DFT results

GaPbO3 (space group P-31m) was studied in MACE-MPA-0 (machine-learned potential), where its atomic volume equals 17 Å^3/atom.
Within HSE06, Cr6Al2GaC3 (space group C2/m) (remark: doubtful) is found to have an atomic volume of 13 Å^3/atom.
Within BLYP, CaLaIrGa (space group Amm2) is found to have an atomic volume of 26 Å^3/atom.
Zn2In3 (space group P-3m1) was studied in r2SCAN+SOC, where its atomic volume equals 23 Å^3/atom.
In3VSe4 (space group I-43m) was studied in TM, where its atomic volume equals 26 Å^3/atom.
Within r2SCAN+D3(BJ), SbO2 (space group C2/m) is found to have an atomic volume of 15 Å^3/atom. Experiment gives SbO2 (Pna21) a volume of 12.90 Å³/atom (diffraction).
MgAuPdZn (space group F-43m) was studied in rSCAN, where its atomic volume equals 16 Å^3/atom.
Within LDA, In4Al2PBi5 (space group P3m1) is found to have an atomic volume of 33 Å^3/atom.
CuHfAs2 (space group R-3m) was studied in HSE06, where its atomic volume equals 19 Å^3/atom.
V4Mo (space group R-3m) (at 16 GPa) was studied in PET-OMAD-S (machine-learned potential), where its atomic volume equals 12 Å^3/atom.
Mg2GeSiAs4 (space group I-4) was studied in r2SCAN, where its atomic volume equals 24 Å^3/atom.
B1 YS was studied in PET-OMAD-S (machine-learned potential), where its atomic volume equals 20 Å^3/atom. When it is measured, the volume is 20.65 Å³/atom (diffraction).
FeIr7 (space group Fm-3m) (at 10 GPa) was studied in HSE06 (remark: not the ground state), where its atomic volume equals 14 Å^3/atom.
MgHfAu2 (space group Fm-3m) was studied in PBEsol, where its atomic volume equals 18 Å^3/atom.
Within PBEsol, W2MoSi (space group P4_2/mmc) is found to have an atomic volume of 15 Å^3/atom.
Within optB86b-vdW, MgPdZn2 (space group I4/mmm) is found to have an atomic volume of 15 Å^3/atom.
Within r2SCAN+SOC, KRbLaYTe4 (space group P2/m) (-1.6% biaxial strain in the (001) plane) is found to have an atomic volume of 38 Å^3/atom.
Sc6As2PSe3 (space group C2/m) (+2.4% uniaxial strain along [100]) was studied in r2SCAN+D3(BJ), where its atomic volume equals 20 Å^3/atom.
Within OFR2, TiPdAl (space group P6_3/mmc) is found to have an atomic volume of 15 Å^3/atom.
KNaSr2Br6 (space group R3) was studied in MACE-MPA-0+D3(BJ) (machine-learned potential), where its atomic volume equals 36 Å^3/atom.
BP (space group P6_3/mmc) was studied in PBEsol, where its atomic volume equals 10 Å^3/atom. As measured, BP (F-43m) has a volume of 11.68 Å³/atom (diffraction).
SnGeO4 (space group I4_1md) was studied in r2SCAN, where its atomic volume equals 11 Å^3/atom.
Pt5Ag (space group P4/mmm) was studied in HSE06, where its atomic volume equals 15 Å^3/atom.
Co2RhAl3 (space group Cmmm) was studied in r2SCAN, where its atomic volume equals 12 Å^3/atom.
Within HSE06, Ga4PAsSb2 (space group Pmm2) (-1.5% uniaxial strain along [010]) is found to have an atomic volume of 25 Å^3/atom.
Within PBEsol, Ga2AlN3 (space group I-4m2) (at 5 GPa) is found to have an atomic volume of 11 Å^3/atom.
Within PET-OMat-S (machine-learned potential), MgPt2In (space group Pmm2) is found to have an atomic volume of 17 Å^3/atom.
Ga3AlPAs3 (space group Pmm2) was studied in BEEF-vdW, where its atomic volume equals 23 Å^3/atom.
Sc2Ni3Pt (space group R-3m) was studied in SevenNet-l3i5 (machine-learned potential), where its atomic volume equals 15 Å^3/atom.
Within SevenNet-0 (machine-learned potential), PbSnSSe (space group R3m) (-2% biaxial strain in the (0001) plane) is found to have an atomic volume of 27 Å^3/atom.
Cs2KNaOI2 (space group Immm) was studied in r2SCAN, where its atomic volume equals 38 Å^3/atom.
Within vdW-DF2, InGaPSb (space group Pmm2) is found to have an atomic volume of 31 Å^3/atom.